{"formula": "TiMoC2", "sg": "R-3m, #166", "xc": "r2SCAN", "calculated band gap [eV]": 0.00}
{"formula": "PtVCl6", "sg": "R-3, #148", "xc": "r²SCAN+U", "net moment [μB per atom]": 0.00}
{"formula": "SrNbO3", "sg": "Pnma, #62", "experimental value": "volume 13.07 Å³/atom (diffraction)", "xc": "r2SCAN", "volume [Å³ per atom]": 13.1}
{"formula": "PbSnBr4", "sg": "Pmn21, #31", "xc": "optB86b-vdW", "energy of formation [eV per atom]": -0.86}
{"formula": "CaCu5-type YCu5", "sg": "P6/mmm, #191", "xc": "r2SCAN", "shear modulus [GPa]": 47, "Young's modulus [GPa]": 126}
{"formula": "LaMo6S8", "sg": "R-3, #148", "xc": "r2SCAN", "volume [Å³ per atom]": 18.8}
{"formula": "Fe2CoNi", "sg": "I4/mmm", "xc": "PBE", "density [g/cm³]": 8.38, "energy above competing phases [meV/atom]": 65, "cohesive energy [eV/atom]": 4.91, "states at Fermi level [per eV per atom]": 1.00}
{"formula": "MgTi6Al", "sg": "P-6m2, #187", "xc": "PBE", "energy of formation [eV per atom]": -0.06}
{"formula": "ScNiIn2", "sg": "Cmcm, #63", "case": "nonmagnetic calculation", "xc": "r2SCAN", "volume [Å³ per atom]": 19.0}
{"formula": "LuB3O6", "sg": "Cc, #9", "xc": "PBE", "density [g/cm³]": 6.00, "cohesive energy [eV/atom]": 6.74}
{"formula": "CuCo3O6", "sg": "R3, #146", "xc": "PBE", "largest atomic moment [μB]": 0.63, "magnetisation [T]": 0.26, "size of the spin polarisation at Fermi level [%]": 86, "lead of parallel spins over the best other order [meV per magnetic atom]": 18}
{"formula": "Ca2EuB6", "sg": "P6/mmm, #191", "xc": "r2SCAN", "volume [Å³ per atom]": 12.4}
{"formula": "GaCr3S6", "sg": "Imm2, #44", "xc": "r2SCAN", "net moment [μB per atom]": 0.00}
{"formula": "Hf2BeB3", "sg": "P63/mmc, #194", "xc": "r2SCAN", "net moment [μB per atom]": 0.00}
{"formula": "Fe3MoO6", "sg": "R3, #146", "xc": "r2SCAN", "volume [Å³ per atom]": 10.4}
{"formula": "CsCaBi", "sg": "P4/nmm, #129", "xc": "r²SCAN+rVV10", "density [g/cm³]": 4.76, "energy above competing phases [meV/atom]": -107, "cohesive energy [eV/atom]": 2.77}